According to GGA-PBEsol, SrSiN2 [Cmce] (remark: without LO-TO splitting) has a top zone-centre optical mode of 1075 1/cm.

According to r²SCAN, Rh<sub>2</sub>AlB<sub>2</sub> [I4/mmm, No. 139] has a DOS near E<sub>F</sub> (about ±0.2 eV) of 0.331 states/eV per atom, a free-carrier plasma energy averaged over all directions of 4.214 eV, an ab-plane unscreened plasma frequency of 4.761 eV, a c-axis Drude plasma frequency of 2.815 eV, a directionally averaged resistivity–mean free path product of 13.70 10⁻¹⁶ Ω m² and a ρλ figure of merit for basal-plane transport of 10.68 10⁻¹⁶ Ω m².

At the PET-OMAD-S (machine-learned potential) level, ScInNb<sub>2</sub>O<sub>8</sub> [P2, No. 3] shows a volume of 11.8 Å^3/atom.

At the GGA-PBEsol level, InSc2Zr [P4/mmm] shows a DOS near E<sub>F</sub> (about ±0.2 eV) of 0.964 states/eV per atom, a mean carrier speed at the Fermi energy of 2.802 10⁵ m/s, a polycrystalline shear modulus in the Voigt-Reuss-Hill approximation of 44.60 GPa, a Young's modulus E in the Hill approximation of 112.1 GPa, an elastic tensor component C<sub>11</sub> of 133.4 GPa and an elastic tensor component C<sub>12</sub> of 30.44 GPa.

At the rev-vdW-DF2 level, Ti<sub>2</sub>Nb<sub>3</sub>CN<sub>4</sub> [P-6m2, No. 187] shows a DOS near E<sub>F</sub> (about ±0.2 eV) of 0.564 states/eV per atom.

According to GGA-PBEsol, SrIn<sub>2</sub>O<sub>4</sub> [P2<sub>1</sub>, No. 4] has a frequency of the lowest Γ-point optical mode (negative values denote imaginary frequencies) of 42.68 1/cm, an average high-frequency dielectric constant of 4.522 and an isotropically averaged refractive index n(λ → ∞) of 2.126.

According to LDA, TaS<sub>2</sub> [R-3m, No. 166] (remark: without LO-TO splitting) has a top zone-centre optical mode of 384 1/cm. Experiment gives TaS2 (2H, P63/mmc) a highest zone-centre phonon of 400 cm⁻¹ (Raman spectroscopy).

At the r2SCAN+rVV10 level, MoSi2-type Ti<sub>2</sub>Pd (+1.5% biaxial strain parallel to (110), zero out-of-plane strain) shows a DOS near E<sub>F</sub> (about ±0.2 eV) of 0.610 states/eV per atom and a mean carrier speed at the Fermi energy of 4.314 10⁵ m/s.

At the GGA-PBEsol level, Pd3TeSe5 [R3] shows a volume of 20.0 Å^3/atom.

At the HSE03 level, HfPtZn [Cmcm, No. 63] shows a volume of 17.2 Å^3/atom.

According to SevenNet-l3i5 (machine-learned potential), Cs<sub>6</sub>OTe<sub>2</sub> [Fm-3m, No. 225] has a longitudinal wave speed c<sub>L</sub> in a polycrystal of 2.212 km/s, a v<sub>t</sub> (polycrystal) of 1.185 km/s and a Debye temperature from elastic wave velocities of 112.0 K.

According to PET-MAD-S 1.6 (machine-learned potential), Cd<sub>6</sub>S<sub>2</sub>TeSe<sub>3</sub> [Cm, No. 8] has a v<sub>t</sub> (polycrystal) of 1.679 km/s and a Debye temperature from elastic wave velocities of 184.0 K.

According to M11, Hg5ZnS2Te4 [P3m1] has a computed E<sub>g</sub>^dir of 3.553 eV.

At the r²SCAN level, Mg2SnZn2O5 [R3m] (remark: without LO-TO splitting) shows a top zone-centre optical mode of 618 1/cm.

According to SG4, Nb [Im-3m] (-2% biaxial strain in the (001) plane) has a DOS near E<sub>F</sub> (about ±0.2 eV) of 1.471 states/eV per atom, a mean carrier speed at the Fermi energy of 5.705 10⁵ m/s, a free-carrier plasma energy averaged over all directions of 9.534 eV, an ab-plane unscreened plasma frequency of 9.641 eV, a c-axis Drude plasma frequency of 9.317 eV and a directionally averaged resistivity–mean free path product of 3.772 10⁻¹⁶ Ω m². In experiments on unstrained Nb (Im-3m), the plasma energy is 7.21 eV (from infrared Drude fit, optical), the plasma energy is 7.91 eV (from infrared Drude fit, optical) and the product of resistivity and mean free path is 3.72 10⁻¹⁶ Ω m² (the material constant of Mayadas et al.).

According to GGA-PBEsol, SrGeSe<sub>2</sub> [Cm, No. 8] has an electron effective mass of 0.65 m0.